Simulation summary

Calculations on Si3C5 (P-43m) with LAK yield an atomic volume of 9 Å^3/atom.
With PBE, we obtain for NbSiC2 (P3m1) (+2% biaxial strain in the (0001) plane) an atomic volume of 13 Å^3/atom.
With PET-MAD-S 1.6 (machine-learned potential), we obtain for NaAgO (F-43m) (-1% biaxial strain parallel to (001)) an atomic volume of 14 Å^3/atom. As measured, unstrained NaAgO (I-4m2) has a volume of 17.37 Å³/atom (diffraction).
Calculations on ordered Hf0.5Zr0.5Se2 (R-3m) (at a pressure of 6 GPa) with LAK yield an atomic volume of 22 Å^3/atom.
With r2SCAN, we obtain for HgTe (Pm-3m) an atomic volume of 27 Å^3/atom. Measurements on HgTe (F-43m) find a volume of 33.85 Å³/atom (diffraction).
Calculations on Sm4Mn3Sb8 (I-42m) with PBE yield an atomic volume of 26 Å^3/atom.
With AM05, we obtain for HfSi6C4Ge3 (R3m) an atomic volume of 14 Å^3/atom.
Calculations on Cu2InAl3 (Fmm2) with vdW-DF yield an atomic volume of 17 Å^3/atom.
With PET-OMAD-S (machine-learned potential), we obtain for CaCd2As2 (P-3m1) an atomic volume of 23 Å^3/atom. Experiment gives CaCd2As2 (P-3m1) a volume of 23.99 Å³/atom (diffraction).
Calculations on ordered Hf0.5Zr0.5O2 (R-3m) (at a pressure of 3 GPa) with AM05 yield an atomic volume of 11 Å^3/atom.
Calculations on Bi2Se3 (Pnma) (+2% biaxial strain in the (100) plane) with PBE+D3(BJ) yield an atomic volume of 28 Å^3/atom. In the lab, unstrained Bi2Se3 (Pnma) shows a volume of 28.11 Å³/atom (diffraction).
Calculations on Ti2CO2 (I-4m2) (+2% uniaxial strain along [100]) with r2SCAN yield an atomic volume of 13 Å^3/atom.
With LDA, we obtain for Se (C2/m) an atomic volume of 21 Å^3/atom. Experiment gives Se (P21/c) a volume of 29.81 Å³/atom (299 K, diffraction).
Calculations on YLuO3 (P3m1) (P3m1-ordered, unlike-pair fraction 33%) with PBE yield an atomic volume of 13 Å^3/atom.
With LDA, we obtain for NaLiTe2 (P63/mmc) an atomic volume of 26 Å^3/atom.
Calculations on Ba3ZrTi2O9 (Cmm2) with rigid-ion Morse (force field) (remark: doubtful) yield an atomic volume of 13 Å^3/atom.
Calculations on ordered In0.625Al0.375N (C2/m) (+1% biaxial strain parallel to (010)) with SevenNet-l3i5 (machine-learned potential) yield an atomic volume of 12 Å^3/atom.
Calculations on YCr4B4 (Ccce) with PBE yield an atomic volume of 11 Å^3/atom.
Calculations on alpha-As with PBE+D3(BJ) yield an atomic volume of 21 Å^3/atom. In experiments on it, the volume is 21.30 Å³/atom (4 K, diffraction).
Calculations on ordered Ge0.5Si0.5C (P3m1) with PET-OMAD-S (machine-learned potential) yield an atomic volume of 11 Å^3/atom.
With PBE, we obtain for LiSn3O4 (Cmmm) (at a pressure of 20 GPa) an atomic volume of 12 Å^3/atom.
Calculations on Hf6ZrTaN8 (Fmm2) with PBEsol yield an atomic volume of 11 Å^3/atom.
With LDA, we obtain for GeS (R3m) (-3% biaxial strain parallel to (0001)) an atomic volume of 18 Å^3/atom. When unstrained GeS (Pnma) is measured, the volume is 20.54 Å³/atom (diffraction).
With PBE, we obtain for half-Heusler MgNiBi (at a pressure of 3 GPa) an atomic volume of 20 Å^3/atom.